PBE0 run on brannerite-type V₂MgO₆ [C2/m, no. 12] (remark: it relaxed far from the starting structure) finished: calculated direct band gap = 5.24 eV
PBE run on YGa2 [P6/mmm] finished: a-axis lattice constant = 4.221 angstrom, unit-cell edge length c = 4.110 angstrom; vs experimental value: a = 4.211, c = 4.112 Å (diffraction)
BLYP run on AuBe5-type Ni₅Zr [F-43m, no. 216] finished: a-axis lattice constant = 6.803 angstrom; vs experimental value: a = 6.72 Å
LAK run on B19 PdTi [Pmma, no. 51] (remark: in its own antiferromagnetic order) finished: magnetic moment per atom = 0.00 μB/atom
vdW-DF2 run on Rh2FeSn [I4/mmm] finished: ΔE_f = -0.15 eV/atom
BLYP run on galena (PbS) [Fm-3m, no. 225] finished: frequency of the highest optical mode at Γ with LO–TO splitting = 201 1/cm, longitudinal optical phonon frequency at the Γ point = 201 1/cm; vs experimental value: zone-centre LO phonon = 223 cm⁻¹ (cubic)
r2SCAN run on Heusler GaFeCo₂ finished: a-axis lattice constant = 5.669 angstrom; vs experimental value: a = 5.737 Å (L2_1)
PET-OMat, harmonic, on a structure that the potential relaxed and DFT didn't run on cubic CdF₂ (remark: without LO-TO splitting) finished: highest optical phonon frequency at Γ = 285 1/cm; vs experimental value: highest zone-centre phonon = 315 cm⁻¹ (300 K, Raman scattering)
rVV10 run on tetragonal Ru₂USi₂ [I4/mmm, no. 139] finished: ΔE_f = -0.66 eV/atom
MS2 run on rhombohedral Al₂Li₃ [R-3m, no. 166] finished: a-axis lattice constant = 4.436 angstrom, unit-cell edge length c = 14.003 angstrom; vs experimental value: a = 4.482, c = 14.18 Å (powder X-ray diffraction)
SCAN run on Cr7C3 [Pnma] finished: atomic volume = 9.2 A^3/atom; vs experimental value: volume = 9.63 Å³/atom (diffraction)
rev-vdW-DF2 run on Li [Im-3m] finished: a-axis lattice constant = 3.430 angstrom; vs experimental value: a = 3.509 Å (bcc, 293 K)
vdW-DF-cx run on α-Cs₃Sb₂Cl₉ [P321, no. 150] finished: atomic volume = 32.7 A^3/atom; vs experimental value: volume = 33.68 Å³/atom (diffraction)
r²SCANh run on dhcp La [P63/mmc] finished: shear modulus (isotropic average) = 12.3 GPa, aggregate Young's modulus = 31.4 GPa, isotropic transverse contraction ratio = 0.277, C11 = 42.5 GPa, C12 = 18.8 GPa, C13 = 11.4 GPa; vs experimental value: shear modulus = 14.91 GPa (A3 (hexagonal)), Young's modulus = 38 GPa (dhcp), Poisson's ratio = 0.288 (A3 (hexagonal))
PBE0 run on cubic BSb finished: ΔE_f = 0.29 eV/atom
SCAN run on monoclinic SnCu₂S₃ finished: atomic volume = 19.9 A^3/atom; vs experimental value: volume = 20.06 Å³/atom (293 K, diffraction)